Calculated properties

According to PBE+D3(BJ), yttrium orthoaluminate (YAlO<sub>3</sub>) (P3m1) has a volume of 12.0 Å³ per atom. In experiments on YAlO3 (P63/mmc), the volume is 12.34 Å³/atom (diffraction). At the rev-vdW-DF2 level, lead bromide (PbBr<sub>2</sub>) (Cmce) (+3% biaxial strain in the (001) plane) shows a volume of 37.1 Å³ per atom. Experiment gives unstrained PbBr2 (Pnma) a volume of 30.32 Å³/atom (diffraction). According to vdW-DF, ordered Mg<sub>0.75</sub>Cd<sub>0.125</sub>Zn<sub>0.125</sub>O (C2/m) (+2.25% uniaxial strain along [100]) has a volume of 10.8 Å³ per atom. According to PBEsol, TaCr<sub>3</sub>VN<sub>5</sub> (Cm) has a volume of 8.6 Å³ per atom. According to PBE+D3(BJ), Ga<sub>2</sub>SeTe<sub>2</sub> (R-3m) has a volume of 24.2 Å³ per atom. At the PBEsol level, zirconium silicate (ZrSiO<sub>4</sub>) (P6<sub>3</sub>mc) (+2% biaxial strain in the (0001) plane) shows a volume of 23.6 Å³ per atom. As measured, unstrained ZrSiO4 (I41/amd) has a volume of 10.97 Å³/atom (diffraction). At the PET-MAD-S 1.6+D3(BJ) (machine-learned potential) level, AlB<sub>2</sub>N<sub>2</sub>P (Cm) (-0.5% uniaxial strain along [001]) shows a volume of 13.1 Å³ per atom. At the PBEsol level, CoPtSi<sub>2</sub> (P2<sub>1</sub>) shows a volume of 12.4 Å³ per atom. According to revPBE, ZrWC<sub>2</sub> (P-6m2) (-1% biaxial strain in the (0001) plane) has a volume of 11.7 Å³ per atom. At the rev-vdW-DF2 level, h-BN (P63/mmc) (+1% biaxial strain in the (0001) plane) shows a volume of 9.1 Å³ per atom. In experiments on unstrained BN (P63/mmc), the volume is 9.04 Å³/atom (diffraction). At the rVV10 level, AlBN<sub>2</sub> (P-3m1) shows a volume of 12.6 Å³ per atom. At the SevenNet-0 (machine-learned potential) level, lithium calcium silicate (Li<sub>2</sub>CaSiO<sub>4</sub>) (I-42m) shows a volume of 10.6 Å³ per atom. When it is measured, the volume is 10.33 Å³/atom (diffraction). At the PBEsol level, Ni<sub>3</sub>Au<sub>3</sub>Sn<sub>2</sub> (Pm) shows a volume of 15.7 Å³ per atom. At the PBEsol level, O₁₂PbSb₄Zn (P3̄1m) shows a volume of 13.0 Å³ per atom. According to PET-MAD-S 1.6+D3(BJ) (machine-learned potential), ordered CdS<sub>0.5</sub>Te<sub>0.5</sub> (P3m1) has a volume of 29.5 Å³ per atom. At the SevenNet-l3i5 (machine-learned potential) level, HfSnO<sub>4</sub> (P2/c) shows a volume of 14.2 Å³ per atom.